{"formula": "T′-phase lanthanum cuprate", "case": "Y substituting for La, 1 in 10", "xc": "LDA", "DOS within ~0.4 eV of E_F [states/eV per atom]": 0.302}
{"formula": "Mg4IrPdGe2", "sg": "P-6m2", "case": "neutral Ge vacancy (next to 3 Ir), 32-atom cell", "xc": "HSE06", "DOS within ~0.4 eV of E_F [states/eV per atom]": 0.256}
{"formula": "MgLa2", "sg": "#69", "xc": "SCAN", "DOS within ~0.4 eV of E_F [states/eV per atom]": 1.142}
{"formula": "LaNi3Cu2", "sg": "P6/mmm", "case": "neutral La interstitial, 36-atom cell", "xc": "GGA-PBEsol", "DOS within ~0.4 eV of E_F [states/eV per atom]": 0.594}
{"formula": "MoV3Se8", "sg": "Pm", "case": "neutral V vacancy (site 1 of 3), 24-atom cell", "xc": "r2SCAN+rVV10", "DOS within ~0.4 eV of E_F [states/eV per atom]": 0.349, "spin polarisation near the Fermi level [%]": 9.88, "net magnetic moment of the simulation cell (spin only) [μ_B]": 2.43, "maximum local spin moment [μ_B]": 1.023}
{"formula": "Ba2Cu4GeSb3", "sg": "#21", "case": "Pb substituting for Sb (4-fold site), 1 in 9", "xc": "r²SCAN", "DOS within ~0.4 eV of E_F [states/eV per atom]": 0.352}
{"formula": "Nb4O5", "sg": "#137", "case": "Zr substituting for Nb, 1 in 16", "xc": "GGA-PBEsol", "DOS within ~0.4 eV of E_F [states/eV per atom]": 0.349}
{"formula": "1T-tantalum disulfide", "sg": "#164", "xc": "r2SCAN+D3(BJ)", "DOS within ~0.4 eV of E_F [states/eV per atom]": 0.438}
{"formula": "Mn6Sn2CN", "sg": "C2/m", "xc": "r²SCAN", "DOS within ~0.4 eV of E_F [states/eV per atom]": 0.558, "spin polarisation near the Fermi level [%]": -13.07, "maximum local spin moment [μ_B]": 3.320}
{"formula": "ZrTi6Ge4", "sg": "C2/m", "case": "Si substituting for Ge (10-fold site), 1 in 12", "xc": "HSE06", "DOS within ~0.4 eV of E_F [states/eV per atom]": 0.637}
{"formula": "Cr3Si-type V3Pt", "xc": "SCAN+rVV10", "DOS within ~0.4 eV of E_F [states/eV per atom]": 1.107}
{"formula": "CuFeSb", "sg": "#160", "xc": "HSE06", "DOS within ~0.4 eV of E_F [states/eV per atom]": 0.293, "spin polarisation near the Fermi level [%]": -10.10, "maximum local spin moment [μ_B]": 3.168, "observed": "CuFeSb (P4/nmm): ordered moment 1.5 μB (for Fe, neutron powder diffraction)"}
{"formula": "HfCrCo", "sg": "Amm2", "case": "Mn substituting for Co (next to 2 Co, 4 Cr and 6 Hf), 1 in 12", "xc": "HSE06", "DOS within ~0.4 eV of E_F [states/eV per atom]": 0.577}
{"formula": "Hf3PdNiSi3", "sg": "#38", "case": "neutral Pd antisite on the Hf site (next to 6 Hf, 4 Pd and 5 Si), 48-atom cell", "xc": "r2SCAN+SOC", "DOS within ~0.4 eV of E_F [states/eV per atom]": 0.411}
{"formula": "Fe5Co3B4", "sg": "#8", "case": "Ni substituting for Fe (site 4 of 5), 1 in 15", "xc": "r2SCAN+rVV10", "DOS within ~0.4 eV of E_F [states/eV per atom]": 0.499, "spin polarisation near the Fermi level [%]": -50.71, "net magnetic moment of the simulation cell (spin only) [μ_B]": 45.27, "maximum local spin moment [μ_B]": 2.656}
{"formula": "MoSi2-type Ti2Pd", "case": "Pt substituting for Pd, 5.56% Pt", "xc": "r²SCAN", "DOS within ~0.4 eV of E_F [states/eV per atom]": 0.689}